LiNbO2 (space group P63/mmc), at 4.5 GPa
functional: DFT-r2SCAN
mean atomic volume: 9.3 Å3/atom
experiment: LiNbO2 (P63/mmc) at ambient pressure: volume = 9.66 Å³/atom (diffraction)

CoZr₂Ge₄ (space group Cmcm, No. 63)
functional: DFT-PBE
mean atomic volume: 17.2 Å3/atom

AlIn5As6 (space group Cm)
functional: PET-OMAD-S (machine-learned potential)
mean atomic volume: 27.3 Å3/atom

D022 Ga₃Nb
functional: DFT-PBE
mean atomic volume: 16.3 Å3/atom
experiment: volume = 15.69 Å³/atom (diffraction)

Mg₂AsO₅ (space group Pnnm, No. 58), -2% uniaxial strain along [010]
functional: SevenNet-0 (machine-learned potential)
mean atomic volume: 13.6 Å3/atom

Li₇AuO₄ (space group R3̄m, No. 166)
functional: DFT-PBE
mean atomic volume: 12.9 Å3/atom

thortveitite-type Mg₂As₂O₇ (space group C2/m, No. 12)
functional: DFT-PBEsol
mean atomic volume: 11.9 Å3/atom
experiment: volume = 11.77 Å³/atom (diffraction)

InBiPbTe₄ (space group I4̄m2, No. 119)
functional: PET-MAD-S 1.6 (machine-learned potential)
mean atomic volume: 35.6 Å3/atom

ordered InTe₀.₅S₀.₅ (space group Ama2, No. 40)
functional: DFT (LDA)
mean atomic volume: 26.6 Å3/atom

CoMn (space group P-3m1)
functional: MACE-MPA-0 (machine-learned potential)
mean atomic volume: 10.7 Å3/atom

Nb₂Ta₂HfC₅ (space group R3m, No. 160)
functional: DFT-PBE
mean atomic volume: 11.5 Å3/atom

CuSbPCl (space group P3m1, No. 156), -2.25% biaxial strain in the (0001) plane
functional: PET-MAD-S 1.6+D3(BJ) (machine-learned potential)
mean atomic volume: 20.2 Å3/atom

Al₅Ti₃ (space group Pmmm, No. 47)
functional: DFT-r2SCAN
mean atomic volume: 15.8 Å3/atom

PbGa (space group P6₃/mmc, No. 194)
functional: DFT-PBEsol
mean atomic volume: 25.9 Å3/atom

MoNbTaP₃ (space group P3m1, No. 156), +2% biaxial strain in the (0001) plane
functional: PET-MAD-S 1.6 (machine-learned potential)
mean atomic volume: 15.8 Å3/atom

Co2IrSi6 (space group I4/mmm)
functional: SevenNet-0 (machine-learned potential)
mean atomic volume: 13.8 Å3/atom